## Nb$_{5}$HfCN$_{5}$ (P3m1, No. 156), P = 4 GPa
PBEsol results
volume: 10.6 Å³/atom

## GaAlAsP (Pm), -1.5% uniaxial strain along [010]
PET-MAD-S 1.6 (machine-learned potential) results
volume: 21.4 Å³/atom

## SiGe (P3m1), -0.8% biaxial strain in the (0001) plane
GFN1-xTB (tight binding) results
volume: 22.8 Å³/atom

## Be (P6$_{3}$/mmc, No. 194)
PBEsol results
volume: 7.9 Å³/atom
expt.: volume 8.11 Å³/atom (diffraction)

## NaNbSe2 (P63/mmc), +2.4% biaxial strain in the (0001) plane
vdW-DF-cx results
volume: 21.1 Å³/atom
expt.: unstrained NaNbSe2 (P63/mmc): volume 20.10 Å³/atom (diffraction)

## strontium aluminum titanium oxide (SrAl$_{2}$TiO$_{6}$) (R32, No. 155)
PW91 results
volume: 10.4 Å³/atom

## lanthanum cobalt boride (LaCo$_{2}$B$_{2}$) (I4/mmm, No. 139)
SevenNet-l3i5 (machine-learned potential) results
volume: 13.3 Å³/atom

## rutile (TiO$_{2}$)
GFN1-xTB (tight binding) results
volume: 9.3 Å³/atom
expt.: volume 10.41 Å³/atom (diffraction)

## SnGe$_{2}$Te$_{3}$ (P-3m1, No. 164), (0001)-plane biaxial strain: +1%
PBEsol results
volume: 27.6 Å³/atom

## magnesium yttrium oxide (MgY$_{2}$O$_{4}$) (I4/mmm, No. 139)
AM05 results
volume: 11.9 Å³/atom

## Li2TaNbO6 (R3), +2.4% biaxial strain in the (0001) plane
AM05 results
volume: 11.0 Å³/atom

## TiSiO$_{4}$ (I4$_{1}$md, No. 109)
rigid-ion Morse (force field) results
volume: 9.4 Å³/atom